PET-OMat-S (machine-learned potential) predicts that PbSiGe2 in #12 has a volume of 27 Å³ per atom.

AM05 predicts that TiTa2Si2C5 in #156 has a volume of 12 Å³ per atom.

PET-OMat-S (machine-learned potential) predicts that TaVPt2Al2 intermetallic in #115 has a volume of 18 Å³ per atom.

DFT-r2SCAN gives ordered GaAs0.2Sb0.8 in #8 a volume of 28 Å³ per atom.

PET-OMat-S (machine-learned potential) gives CuPN2 in I-42d a volume of 10 Å³ per atom.

optB88-vdW predicts that BaScPd2Ga2 intermetallic in #164 has a volume of 22 Å³ per atom.

DFT (LDA) gives In2SeBr4 in I4/mmm a volume of 31 Å³ per atom.

WC predicts that Y3InS6 (yttrium indium sulfide) in #146 has a volume of 24 Å³ per atom.

DFT-HSE06 predicts that Cu2GaBS4 in #82 has a volume of 16 Å³ per atom.

r2SCAN+rVV10 gives fluorite-type cobalt disilicide in #225 ((110) in-plane biaxial strain of +3%) a volume of 13 Å³ per atom. As measured, unstrained CoSi2 (Fm-3m) has a volume of 12.87 Å³/atom (diffraction).

MACE-MPA-0+D3(BJ) (machine-learned potential) predicts that zinc tungstate in #13 (uniaxial [010] strain of -1%) has a volume of 11 Å³ per atom. Experimentally, unstrained ZnWO4 (P2/c) has a volume of 11.03 Å³/atom (diffraction).

SevenNet-0 (machine-learned potential) gives HfTa2Al4 intermetallic in #139 a volume of 18 Å³ per atom.